DFT results

When the Ag2TeO3 (001) surface [P21/c] (3.6 Å film) is calculated with r²SCAN, the calculated minimum vertical band gap is 2.534 eV.
When MgCuAs [P63mc] is calculated with HSEsol, the calculated minimum vertical band gap is 0.322 eV.
We ran HSEsol on CsPb2F5 [I4/mmm] and found that its calculated minimum vertical band gap is 4.815 eV.
When the RbNbCl6 (11-20) surface [R-3m] (14.4 Å film) is calculated with r²SCAN, the calculated minimum vertical band gap is 2.325 eV.
We ran rev-vdW-DF2 on a film, in (001) orientation, of PbCl2 (about 9 Å thick, with Br for the outermost Cl) and found that its calculated minimum vertical band gap is 3.407 eV.
When Ca2SnTe3 [P-3m1] is calculated with HISS, the calculated minimum vertical band gap is 1.973 eV.
When the Ba2Bi2S5 (110) surface [C2/m] (9.7 Å film) is calculated with HSE06, the calculated minimum vertical band gap is 2.110 eV.
We ran HSE06 on the (110) surface of Pb2Sn4S3Se3 [P2/m] (7.2 Å film) and found that its calculated minimum vertical band gap is 0.997 eV.
When the IrSbS (100) surface [Pca21] (12.1 Å film) is calculated with GW (G0W0 from r2SCAN), the calculated minimum vertical band gap is 0.951 eV.
We ran PBEsol on the In2AlNP2 (010) surface [Imm2] (9.8 Å film) (remark: doubtful: the gap is so narrow that the bands may be crossed or inverted) and found that its calculated minimum vertical band gap is 0.082 eV.
When the (010) surface of Rb2CdO2 [Pbcn] (9.5 Å film) is calculated with HSE06, the calculated minimum vertical band gap is 1.864 eV.
When Hf3N4 [C2/m] is calculated with HSE06, the calculated minimum vertical band gap is 1.955 eV. In the lab, Hf3N4 (I-43d) shows a band gap of 1.8 eV (at an unstated temperature, by x-ray absorption and emission).
When CoVO4 [C2/m] is calculated with PBEsol+U, the calculated minimum vertical band gap is 1.927 eV.
When the (100) surface of InGaAl2P4 [I-42m] (11.1 Å film) is calculated with optB88-vdW, the calculated minimum vertical band gap is 1.353 eV.
When the Cu2SnSSe2 (110) surface [Cmc21] (11.8 Å film) is calculated with HISS, the calculated minimum vertical band gap is 1.292 eV.
We ran HISS on the (001) surface of CaSe2O5 [C2/c] (5.4 Å film) and found that its calculated minimum vertical band gap is 5.924 eV.
We ran HSE03 on GaVO4 [Cmcm] and found that its calculated minimum vertical band gap is 4.718 eV and its hole effective mass (harmonic mean over directions) is 1.749 m0.
We ran HSE12 on CuIn2PSe2 [I-4m2] and found that its calculated minimum vertical band gap is 1.106 eV.
We ran TPSS on IrSb2 [P21/c] and found that its calculated minimum vertical band gap is 0.725 eV.
When the (110) surface of Cs2Zn2STe2 [C2/m] (8.2 Å film) is calculated with HSEsol, the calculated minimum vertical band gap is 2.972 eV.
When the Cs2NaScH6 (110) surface [Fm-3m] (12.5 Å film) is calculated with LDA+SOC, the calculated minimum vertical band gap is 2.331 eV.
We ran HSE06 on the CoAsTe (001) surface [P213] (8.9 Å film) and found that its calculated minimum vertical band gap is 1.037 eV.
When the MgCd2HgTe4 (11-20) surface [R3m] (11.5 Å film) is calculated with HISS, the calculated minimum vertical band gap is 2.154 eV.
We ran HSE06 on the AlNbCN (11-20) surface [P3m1] (6.4 Å film) and found that its calculated minimum vertical band gap is 0.880 eV.